How well do first-principles methods describe C3H4FeO5 (Pc)?

Volume
- calculated, r2SCAN+U+rVV10: 9.88 Å³/atom
- lab: 10.41 Å³/atom (296 K, diffraction)